PBEsol predicts that Ge₄Si₃ (R3m) has a computed largest gap near EF of 0.334 eV and a computed HOMO-LUMO gap of 0.334 eV.

PBEsol gives the (110) face of Ru₂TaTi (P4/mmm) (film thickness 8.7 Å) a mean distance to the closest neighbouring atom of 2.606 angstrom, a slab thickness between the outermost nuclei of 6.686 angstrom and a separation of the closest pair of atoms of 2.534 angstrom.

revPBE+D3(BJ) gives the (010) surface of GaAlP2 (Pmc21) (20.0 Å film) (remark: doubtful: it includes the strain energy of another functional's geometry) a γ_surf of 1.23 J m-2.

MACE-MPA-0 (machine-learned potential) gives the (100) face of NiPtSi₂ (Pmn2₁) (film thickness 7.0 Å) a γ_surf of 1.59 J m-2.

PBE0@PBE gives the (0001) face of phenacite-type Ge₃N₄ (film thickness 7.8 Å) an electron affinity χ of 4.56 eV.

WC gives Si incorporated on the As sublattice (SiAs) in AsNb₄P₃ (Pmm2) (1 of 4 replaced) (remark: doubtful: it includes the strain energy of another functional's geometry) a substitutional energy of 0.80 eV.

PBEsol predicts that AlGaN₂ (P3m1) has a computed energy gap of 2.84 eV.

MACE-MPA-0 (machine-learned potential) predicts that a neutral O vacancy in Hf2CO (R-3m) (28-atom cell, from the pure elements) has a formation energy E_f of 5.04 eV.

r²SCAN gives a neutral In-on-Sc antisite (InSc) (site 1 of 2) in InN₄Sc₃ (I4/mmm) (cell size N_atoms = 40) a mean outward NN displacement Δr around the defect of 0.053 angstrom and a largest host-atom relaxation distance of 0.065 angstrom.

PBE predicts that the (111) face of Cu3Au-type Ir₃Ta (film thickness 6.8 Å) has a γ_surf of 2.67 J m-2.

PBEsol gives the (001) face of NiPdSi₂ (P2₁/m) (film thickness 5.8 Å) a near-Fermi-level density of states (DOS, window half-width ≈ 0.2 eV) of 0.541 states/eV per atom.

PBE predicts that AlB2-type B₂Zr has a volume of 10.3 Å³ per atom. Measurements on it find a volume of 10.18 Å³/atom (diffraction).